Simulation summary

rock-salt InTe, (111) biaxial strain, ε = -1% by CHGNet 0.3.0 (machine-learned potential) -> average volume per atom 31.1 Å^3/atom; vs measured: unstrained InTe (Fm-3m): volume 29.22 Å³/atom (diffraction)
CsN₂ (I4/mmm, #139) by r²SCAN -> average volume per atom 25.8 Å^3/atom